{"compound": "Rh₅Ag", "space_group": "Cmmm", "method": "DFT-PBEsol", "bulk modulus [GPa]": 251}
{"compound": "HfO₃", "space_group": "Cmcm", "system": "+1% biaxial strain in the (010) plane", "method": "rev-vdW-DF2", "onset of strong absorption (10 per μm) [eV]": 5.604, "reflectance at 589 nm [%]": 12.91, "refractive index at 589 nm": 2.122, "extinction coefficient at 589 nm": 0.000, "refractive index at 193 nm": 2.925, "extinction coefficient at 193 nm": 0.562}
{"compound": "HfFeGe", "space_group": "P6₃/mmc", "method": "MGGAC", "density of states within about 0.2 eV of the Fermi level [states/eV per atom]": 0.899, "spin polarisation near the Fermi level [%]": -55.07, "largest spin moment on one atom [μB]": 2.604}
{"compound": "C₃H₃N₇O₃", "space_group": "P1̄", "system": "+1.6% biaxial strain in the (100) plane, other dimensions held", "method": "r2SCAN+D3(BJ)", "mean electron mass [electron masses]": 8.52}
{"compound": "Ca3SiO", "space_group": "Pnma", "system": "at 4.5 GPa", "method": "GW (G₀W₀@HSE06)", "computed smallest direct gap [eV]": 0.790, "experimental value": "Ca3SiO (Pnma) at ambient pressure: band gap = 0.87 eV (powder, diffuse reflectance)"}
{"compound": "Sr₂SnO₄", "space_group": "P4₂/ncm", "method": "DFT-PBEsol", "volume [Å³ per atom]": 14.9}
{"compound": "Zn₆SSe₂Te₃", "space_group": "Amm2", "method": "DFT (LDA)", "mean electron mass [electron masses]": 0.08}
{"compound": "ZnCoSe₂", "space_group": "P4̄m2", "method": "rVV10", "volume [Å³ per atom]": 21.9}
{"compound": "AuAg", "space_group": "I4₁/amd", "system": "started as I41/amd", "method": "BEEF-vdW", "density of states within about 0.2 eV of the Fermi level [states/eV per atom]": 0.267, "mean Fermi velocity [10⁵ m/s]": 12.03, "shear modulus (Hill average) [GPa]": 24.63, "Young's modulus (Hill average) [GPa]": 68.02, "elastic constant C11 [GPa]": 114.5, "elastic constant C12 [GPa]": 82.49}
{"compound": "Ge₃S₄Te₂", "space_group": "P3m1", "system": "+1% biaxial strain in the (0001) plane", "method": "HSE06+D3(BJ)", "density of states within about 0.2 eV of the Fermi level [states/eV per atom]": 0.400}
{"compound": "MoCu₃", "space_group": "P6₃/mmc", "system": "on the lattice of MoCo3", "method": "DFT-PBEsol", "density of states within about 0.2 eV of the Fermi level [states/eV per atom]": 0.716}
{"compound": "ordered Ru₂Si₀.₅Ge₀.₅", "space_group": "Pmn2₁", "method": "DFT-r2SCAN", "lattice constant a [Å]": 4.053, "lattice constant b [Å]": 5.321, "lattice constant c [Å]": 7.460, "density [g/cm³]": 10.42, "mean distance to the nearest neighbour [Å]": 2.471}
{"compound": "AgBC₄N₄", "space_group": "P4̄3m", "system": "+0.8% uniaxial strain along [001]", "method": "MACE-MPA-0 (machine-learned potential)", "energy relative to the unstrained cell [meV/atom]": 0.033, "uniaxial stress, positive in tension [GPa]": 0.057}
{"compound": "Ba3SiO5", "space_group": "I4/mcm", "method": "DFT-HSE06", "lattice constant a [Å]": 7.299, "lattice constant c [Å]": 11.25, "density [g/cm³]": 5.766, "mean distance to the nearest neighbour [Å]": 2.113, "experimental value": "a = 7.302, c = 11.218 Å (diffraction)"}
{"compound": "MgSbSe₃", "space_group": "R3̄", "method": "SevenNet-0+D3(BJ) (machine-learned potential)", "shear modulus (Hill average) [GPa]": 9.47, "Young's modulus (Hill average) [GPa]": 25.15, "elastic constant C11 [GPa]": 55.95, "elastic constant C12 [GPa]": 28.08, "elastic constant C13 [GPa]": 17.10, "elastic constant C33 [GPa]": 20.74}
{"compound": "ordered BCl₀.₅Br₂.₅", "space_group": "Pm", "system": "at 2 GPa", "method": "HSE06+D3", "lattice constant a [Å]": 6.154, "lattice constant b [Å]": 6.462, "lattice constant c [Å]": 6.180, "density [g/cm³]": 3.555, "mean distance to the nearest neighbour [Å]": 1.846, "shortest distance from B to its first shell of neighbours [Å]": 1.724}
{"compound": "La3ZrIr2Rh2", "space_group": "P4mm", "method": "DFT-r2SCAN", "density [g/cm³]": 10.58, "mean distance to the nearest neighbour [Å]": 2.964, "lattice constant a [Å]": 3.426, "lattice constant c [Å]": 14.69, "mean distance from the La site to its 14 nearest neighbours [Å]": 3.287}
{"compound": "hexagonal Ge₂Sb₂Te₅", "space_group": "P3̄m1", "system": "+1.5% shear strain between [1-100] and [0001]", "method": "BEEF-vdW", "remark": "doubtful: the k-mesh, or the interpolation on it, may be too coarse", "density of states within about 0.2 eV of the Fermi level [states/eV per atom]": 0.130}
{"compound": "MgPbZn₂Te₄", "space_group": "Amm2", "method": "DFT-r2SCAN", "hole mass (harmonic mean over directions) [m_e]": 0.485}
{"compound": "Mn₃Pt₂Fe₃", "space_group": "R3̄m", "method": "MACE-MPA-0 (machine-learned potential)", "remark": "not the ground state", "shear modulus (Hill average) [GPa]": 33.94, "Young's modulus (Hill average) [GPa]": 95.36, "elastic constant C11 [GPa]": 273.4, "elastic constant C12 [GPa]": 130.1, "elastic constant C13 [GPa]": 91.96, "elastic constant C33 [GPa]": 329.0}
{"compound": "Ta₂Ir₅Co", "space_group": "Amm2", "method": "PET-OMat-S (machine-learned potential)", "remark": "without LO-TO splitting", "top optical phonon [cm⁻¹]": 209}
{"compound": "SnGe₈Si₃", "space_group": "P3m1", "method": "PET-MAD-S 1.6 (machine-learned potential)", "energy of formation [eV per atom]": 0.06}
{"compound": "Ba2SrFeO6", "space_group": "I4/m", "method": "DFT-r2SCAN", "energy of formation [eV per atom]": -2.32}
{"compound": "Cr₄Al", "space_group": "I4/m", "method": "WC", "computed band gap [eV]": 0.00}
{"compound": "LiAgCrO₄", "space_group": "I4̄", "system": "+3.6% uniaxial strain along [001], other dimensions held", "method": "DFT (LDA)", "energy relative to the unstrained cell [meV/atom]": 3.978, "uniaxial stress, positive in tension [GPa]": 2.569}
{"compound": "Ti₂AlC MAX phase", "method": "PBEsol+DMFT", "largest lasting moment of a d shell in the paramagnet [μB]": 0.000, "largest instantaneous moment of a d shell [μB]": 1.553, "mass enhancement of the quasiparticles": 1.103}
{"compound": "Nb₃Pt", "space_group": "Pm3̄n", "system": "on the lattice of Hf3Pt", "method": "optPBE-vdW", "density of states within about 0.2 eV of the Fermi level [states/eV per atom]": 1.523}
{"compound": "PuGa", "space_group": "P4/mmm", "method": "r2SCAN+SOC", "remark": "not the ground state", "net moment [μB per atom]": 2.66}
{"compound": "CdGd₃O", "space_group": "R3̄m", "system": "-1% uniaxial strain along [0001]", "method": "DFT-PBEsol", "volume [Å³ per atom]": 21.6}
{"compound": "WTi₂Si₂C₅", "space_group": "R3m", "system": "at 10 GPa", "method": "TM", "density of states within about 0.2 eV of the Fermi level [states/eV per atom]": 0.320}
{"compound": "BiBr₂I", "space_group": "P6₃/mmc", "method": "TASK", "computed band gap [eV]": 0.00}
{"compound": "Ir₇Cd", "space_group": "Fm3̄m", "method": "DFT-HSE06", "volume [Å³ per atom]": 14.5}